lanthanum chromium nitride (La₃Cr₂N₆) (space group I4/mmm, tetragonal) by DFT (PBEsol) => lattice parameter a 3.805 angstrom, lattice parameter c 19.77 angstrom, density 7.020 g/cm3, average nearest-neighbour interatomic distance 2.046 angstrom, shortest nearest-neighbor distance 1.789 angstrom [observed: a = 3.853, c = 20.508 Å]